1. Pt2CuAl (I4/mmm): GAM theoretical band gap 0.00 eV
2. monoclinic Al2BaO4 (C2): r²SCAN static permittivity 12.5
3. orthorhombic Li3PSe4 (Pmn21), at 3 GPa: r²SCAN lattice constant a 7.899 Å, lattice constant b 6.734 Å, lattice constant c 6.384 Å, density 3.596 g/cm³, mean distance to the nearest neighbour 2.289 Å, shortest distance from P to its first shell of neighbours 2.190 Å
4. InAl4As2Sb3 (Cm), +2% uniaxial strain along [010]: HSE longest distance from In to its first shell of neighbours 2.797 Å, mean transverse strain -0.511 %
5. Y2Rh2Cu (Immm): HSE energy of formation -0.81 eV per atom
6. beta-cristobalite SiO2 (I-42d), +1% uniaxial strain along [100]: GGA-PBEsol volume 15.5 Å³ per atom [experiment: unstrained SiO2 (P3121): volume 12.58 Å³/atom (diffraction)]
7. rhombohedral ordered Ge0.1Sn0.9 (R3m), -1.5% biaxial strain in the (0001) plane: SevenNet-l3i5 (machine-learned potential) lowest optical phonon at the zone centre (negative if imaginary) 17.33 cm⁻¹
8. tetragonal ordered Mg0.5Zn0.5O (P4/mmm): HSE06+BSE refractive index at 589 nm with excitons 2.022
9. tetragonal Pt2Mo (I4/mmm), on the lattice of TaPt2: r²SCAN (remark: doubtful: the average over energy may be far from the value at the Fermi level itself, and can even change the other way) density of states within about 0.2 eV of the Fermi level 0.787 states/eV per atom
10. WOF3 (Cmcm), +2.4% biaxial strain in the (100) plane: r²SCAN+rVV10 (remark: without LO-TO splitting) top optical phonon 790 cm⁻¹
11. rhombohedral MgRbP3O6 (R3): GGA-PBEsol mean electron mass 1.19 electron masses
12. MnMo3S8 (R-3m): TM (remark: doubtful: it includes the strain energy of another functional's geometry) energy of formation -0.65 eV per atom